Simulation summary

Crystal, Symmetry, Case, experiment, Method, Remark, Result
YRu2Ge2 (yttrium ruthenium germanide), I4/mmm, -, volume 17.56 Å³/atom (diffraction), MACE-MPA-0 (machine-learned potential), -, atomic volume 18.2 Å³ per atom
Ca-Rh-Sn compound CaRhSn5, P4/mmm, -, -, HSE06, -, calculated band gap 0.00 eV
ordered HfS2Br0.5Cl1.5, P1, -, -, PET-MAD-S 1.6+D3(BJ) (machine-learned potential), -, bulk modulus B0 24 GPa
SrCa5Te6, C2/m, -, -, HSE06, -, E_form -1.85 eV atom⁻¹
Li2ZnPbO4 (lithium zinc lead oxide), I-42m, -, -, PBEsol, -, bulk modulus B0 76 GPa
In5NP4, R3m, uniaxial [0001] strain of -3%, -, HSE06, -, calculated band gap 0.21 eV
Al2SnI6 (aluminum tin iodide), R3, -, -, HSE06+D3, -, ρ 3.982 g/cm³; ⟨dNN⟩ 2.644 Å; lattice parameter a 7.456 Å; c-axis lattice parameter 24.27 Å; mean interatomic distance between aluminum and its 4 nearest neighbouring atoms 2.570 Å
Mg3Hf2ZrO9 (magnesium hafnium zirconium oxide), Cmmm, -, -, AK13, -, electron effective mass 0.50 m_0
Hf2SnPtSe8 (hafnium tin platinum selenide), P2/m, -, -, vdW-DF, -, average DOS within approximately ±0.4 eV of the Fermi level 0.342 states/eV per atom
BeMgPH, P3m1, -, -, PBEsol, -, E_form -0.35 eV atom⁻¹
HfZrMoN3 (hafnium zirconium molybdenum nitride), P-6m2, -, -, PBEsol, -, wavenumber of the lowest-lying optical phonon at the Brillouin zone centre (negative if imaginary) 47.76 cm-1
Nb-Ni-Al compound NbNi2Al, P6_3/mmc, -, "NbNi2Al (Fm-3m): electron–phonon coupling constant 0.52 (by McMillan's formula, McMillan formula)", PBEsol, doubtful, ab-plane electron-phonon resistivity at room temperature 58.33 μΩ-cm; phonon resistivity ρph parallel to c at room temperature 72.16 μΩ-cm; electron-phonon interaction constant lambda 0.385; electron MFP at room temperature 7.092 nm
Ti-Ru compound Ti2Ru, P4/mmm, -, -, r²SCAN+rVV10, -, E_form -0.55 eV atom⁻¹
AlTlCl2F4, C2/m, -, -, r²SCAN, -, calculated band gap 1.93 eV
K3RbCs2At6, Cm, -, -, PBEsol, -, atomic volume 51.4 Å³ per atom
SrCu4Sb2 (strontium copper antimonide), R-3m, -, -, PBEsol, -, E_form -0.26 eV atom⁻¹